Calculated properties

Task: estimate the PBEsol result for Sc5InN6 (P-3m1).
Answer: unit-cell parameter a 3.187 angstrom and c-axis length 15.51 angstrom

As measured, Au (fcc, Fm-3m) has a vacancy formation energy of 0.93 eV.
Q: What does PBE give for neutral V(Au) in Au (Im-3m) (32-atom cell, from the pure elements)?
A: The ΔE_f is 0.46 eV.

Q: What does LDA give for Cl(O) (site 2 of 6) in MgZn5O6 (P3m1) (1 in 18) (remark: doubtful: it includes the strain energy of another functional's geometry)?
A: The substitution energy is 2.69 eV.

Task: estimate the WC result for a 2H-CuAlO2(11-20) slab (P6_3/mmc) (4.3 Å film).
Answer: VBM depth below vacuum 4.85 eV

Task: estimate the PBE result for a neutral Nb-on-W antisite in TiNbW2Al12 (I4/mmm) (32-atom cell, from the pure elements) (remark: doubtful: it includes the strain energy of another functional's geometry).
Answer: ΔE_f -1.16 eV

Q: What does LDA give for MgSn2Br6 (P-31m) (remark: doubtful)?
A: The static k value is 17.8.

Q: What does PBEsol+D3 give for a chalcopyrite AgGaSe2(110) slab (6.3 Å film)?
A: The CBM depth below vacuum is 4.17 eV.

Q: What does HSE06 give for a sheet of Sn3S2Se3Te?
A: The calculated band gap E_g is 0.62 eV.

Experimentally, SiC (phase not stated) has a mean surface energy of 2.8 J/m² (ceramic).
Task: estimate the PBE result for the (001) surface of rock-salt SiC (Fm-3m) (12.2 Å film).
Answer: specific surface energy 1.29 J m⁻²

Task: estimate the PBEsol result for a CoCuSn2(11-20) slab (P-3m1) (7.9 Å film).
Answer: work function φ 4.50 eV

Task: estimate the revPBE result for an ultrathin sheet of BiAs2SbSe3Te3.
Answer: directional harmonic mean hole mass ⟨1/m_h*⟩⁻¹ 0.367 m_0

Q: What does PBE+D3(BJ) give for the (001) surface of KO4Cl (Pnma) (7.3 Å film) (remark: doubtful: it includes the strain energy of another functional's geometry)?
A: The specific surface energy is 0.20 J m⁻².

Q: What does PBEsol+D3(BJ) give for an ultrathin sheet of MgZnBr4 (C2/m) (1 layer)?
A: The VBM depth below vacuum is 7.15 eV.

Task: estimate the PBE result for a wurtzite MgTe(11-20) slab (11.5 Å film).
Answer: CBM depth below vacuum 3.24 eV

Q: What does PET-MAD-S 1.6 (machine-learned potential) give for neutral V(Zr) in HfZrSi2 (Pmn2_1) (32-atom cell, from the pure elements)?
A: The ΔE_f is 3.77 eV.

As measured, bulk Ca2ZnN2 (crystalline Ca2ZnN2, I4/mmm) has a band gap of 1.6 eV (powder).
Task: estimate the LDA result for a Ca2ZnN2(110) slab (I4/mmm) (10.0 Å film).
Answer: calculated band gap E_g 0.93 eV